Simulation summary

optB88-vdW run on trigonal Pb5C4Ge (#156) (remark: doubtful: it includes the strain energy of another functional's geometry) finished: enthalpy of formation = 1.24 eV atom⁻¹
MACE-MPA-0+D3(BJ) (machine-learned potential) run on CuAu-ordered Ga0.5Al0.5N (#115), +2% biaxial strain in the (001) plane finished: strain energy = 6.486 meV per atom, half-trace of the in-plane stress tensor (compression negative) = 4.646 GPa
PBE run on monoclinic Sm2Fe5Co12C (#12) finished: unit-cell parameter a = 9.531 Å, b-axis lattice constant = 8.506 Å, lattice constant c = 6.331 Å, cell angle beta (conventional cell) = 98.50 °
LDA run on rhombohedral Sn2CGe (#160), +1.5% biaxial strain in the (0001) plane (remark: doubtful) finished: average Fermi velocity = 4.307 10⁵ m/s
PET-OMAD-S+D3(BJ) (machine-learned potential) run on ScI3 (P-31m) finished: cell volume per atom = 33.3 Å^3/atom
MS2 run on rock-salt VC (Fm-3m), at 20 GPa (remark: without LO-TO splitting) finished: highest-frequency Γ mode without LO–TO splitting = 646 1/cm
WC run on L10 PtV, on the lattice of PtMn finished: computed electronic band gap = 0.00 eV
PBE run on hexagonal Ni3Fe (#187) finished: enthalpy of formation = -0.01 eV atom⁻¹
EAM (force field) run on Fe3CoPd8 (P2/m) finished: lowest optical phonon frequency at Γ (imaginary shown as negative) = 65.03 1/cm
PBEsol run on ZrWTe8 (P422), +2% biaxial strain in the (110) plane finished: cell volume per atom = 29.8 Å^3/atom
r2SCAN+D3(BJ) run on trigonal W3NbS7Se (#156), +2% biaxial strain in the (0001) plane, other dimensions held finished: strain energy = 12.63 meV per atom, half-trace of the in-plane stress tensor (compression negative) = 5.372 GPa
MACE-MPA-0 (machine-learned potential) run on tetragonal Pb2ZrRuO6 (#123) (remark: without LO-TO splitting) finished: highest-frequency Γ mode without LO–TO splitting = 695 1/cm
LDA run on tetragonal Ru2Al3 (#139) finished: cell volume per atom = 13.2 Å^3/atom
LDA run on CdI2-type FeBr2 (#164), +1% uniaxial strain along [11-20] finished: cell volume per atom = 22.5 Å^3/atom; vs experiment: unstrained FeBr2 (P-3m1): volume 25.63 Å³/atom (293 K, diffraction)
MACE-MPA-0 (machine-learned potential) run on tetragonal HfMn4Al8 (#139) finished: enthalpy of formation = -0.35 eV atom⁻¹
LDA (VWN) run on hexagonal WCoGe (#189), spins alternating (0001) planes finished: net magnetization = 0.00 μB per atom